formula; space group; system; method; remark; result; measured
Ga1 Lu1 Sn1; Imma, #74; -; PBE; -; density of states N(E) averaged over approximately EF ± 0.2 eV 0.516 states/eV per atom; -
Ga1 Na1 S1 Se1; P3m1, #156; using the InGaSSe cell parameters; PBE+D3(BJ); -; density of states N(E) averaged over approximately EF ± 0.2 eV 0.621 states/eV per atom; -
N1 W1; P63mc, #186; -; PBE; -; bulk elastic modulus 300 GPa; N1 W1 (P-6m2): bulk modulus = 383 GPa
Hf1 O4 Si1; Cmmm, #65; using the HfGeO4 cell parameters; LDA; without LO-TO splitting; highest optical phonon frequency at Γ 781 cm^-1; unstrained Hf1 O4 Si1 (I41/amd): highest zone-centre phonon = 1018 cm⁻¹ (Raman spectroscopy)
As1 O6 Pb1 Sb1; P-31c, #163; (0001) biaxial strain, ε = +1.2%; LDA; -; theoretical Eg 1.5 eV; -
Sn3S5Se; P3m1; -; PBE+D3(BJ); -; mean atomic volume 23 Å³ per atom; -
C15 ZrV2; -; (001) biaxial strain, ε = -1.2%; r2SCAN; -; wavenumber of the lowest-lying optical phonon at the Brillouin zone centre (negative if imaginary) -55.76 cm^-1; -
Sc3SnC; Pm-3m; -; PET-OMat-S (machine-learned potential); without LO-TO splitting; highest optical phonon frequency at Γ 495 cm^-1; -
hcp Cu; -; (11-20) biaxial strain, ε = +2.4%; PBE; -; mean atomic volume 12 Å³ per atom; unstrained Cu (Fm-3m): volume = 11.81 Å³/atom (diffraction)
Au1 Cl1 Ga1 Sb1; R3m, #160; at 1.5 GPa; PBEsol; -; "density of states N(E) averaged over approximately EF ± 0.2 eV 0.482 states/eV per atom; mean carrier speed at the Fermi energy 5.870 10⁵ m/s"; -
Ag5 Cu2 In3; Pm, #6; (001) biaxial strain, ε = -1.5%; PBE; -; "unit cell dimension a 6.551 Å; unit cell dimension b 3.085 Å; c-axis lattice parameter 9.545 Å; density 8.859 g cm⁻³; avg. NN distance rNN 2.761 Å; minimum first-shell distance around Ag 2.716 Å"; -
Hg5 S3 Se1 Te1; R3m, #160; (0001) biaxial strain, ε = -3%; Stillinger-Weber (force field); -; "strain energy 14.13 meV per atom; mean in-plane stress σ∥ (positive = tensile) -2.881 GPa"; -
Ga1 Hg2 K1; F-43m, #216; using the KIn2Ga cell parameters; SCAN; -; theoretical Eg 0.0 eV; -
As3 Ga1 In3 N1; Pm, #6; -; PBE; -; bulk elastic modulus 61 GPa; -
HfPdSi; Pnma; at 5 GPa; PBE0+D3(BJ)-ATM; -; theoretical Eg 0.0 eV; -
CuCr2O4; Fd-3m; -; LDA; doubtful; "density of states N(E) averaged over approximately EF ± 0.4 eV 0.529 states/eV per atom; spin polarisation near the Fermi level 97.57 %"; -
B4 Mo1; Immm, #71; (001) biaxial strain, ε = -1%; PBEsol; -; "longest center-to-vertex distance in the B coordination polyhedron 1.927 Å; out-of-plane strain normal to (001) 0.198 %"; -
Mo1 N4 Ti2 Zr1; R3m, #160; +2.25% [0001]/[1-100] shear strain; PBE; -; "density of states N(E) averaged over approximately EF ± 0.2 eV 0.465 states/eV per atom; strain energy 3.106 meV per atom; shearing stress (τ) 4.258 GPa"; -
Ge6 Se1 Te5; Cm, #8; (001) biaxial strain, ε = +1%; SCAN; -; "directionally averaged hole effective mass (harmonic mean) 0.170 m0; strain energy 1.013 meV per atom; mean in-plane stress σ∥ (positive = tensile) 0.654 GPa"; -
Ba2 Fe1 O6 Ta1; P4/mmm, #123; ε_[110] = -4.5%, uniaxial; r2SCAN; not the ground state; mean atomic volume 13 Å³ per atom; -
Co1 Ge2; Cmce, #64; -; LDA; doubtful: it includes the strain energy of another functional's geometry; formation energy per atom -0.3 eV per atom; -
Cd1 Mg1 O8 Zn6; Cm, #8; -; PBEsol; -; directionally averaged hole effective mass (harmonic mean) 0.458 m0; -
Ga2TeSe; P-6m2; P-6m2 order with 5% unlike pairs; PBE+D4; doubtful: it includes the strain energy of another functional's geometry; configurational energy relative to the ordered P-6m2 structure containing 30% unlike pairs -0.836 meV per atom; -
B2 TiZn; -; -; LDA; -; mean atomic volume 14 Å³ per atom; -